Computed values

According to DD-r2SCANH+SOC, tetragonal Fr5HBr4 (I4/m) has a calculated E_g of 5.1 eV.
According to rev-vdW-DF2, rhombohedral WSSe (R3m) (+1.5% equibiaxial strain in (0001), other strain components zero) has a calculated E_g of 0.9 eV. As measured, WSSe (R3m) has an optical gap of 1.77 eV (film, 1 layer, 295 K, micro-photoluminescence peak).
According to HISS, monoclinic aluminium niobate (P2/c) has a calculated E_g of 5.7 eV.
According to SOGGA, Cd2Sn3O8 (C2/m) has a calculated E_g of 1.2 eV.
At the DFT-HSE06 level, tetragonal Cu5ScS (P4/mmm) shows a calculated E_g of 0.0 eV.
According to DFT-HSE06, rhombohedral Tl2LaRbBr6 (R3) has a calculated E_g of 4.8 eV.
At the PBEsol+DMFT level, orthorhombic Cu3Ba2S5 (Cmmm) shows a calculated E_g of 0.0 eV.
At the optB88-vdW level, cubic RhScS (F-43m) shows a calculated E_g of 0.0 eV.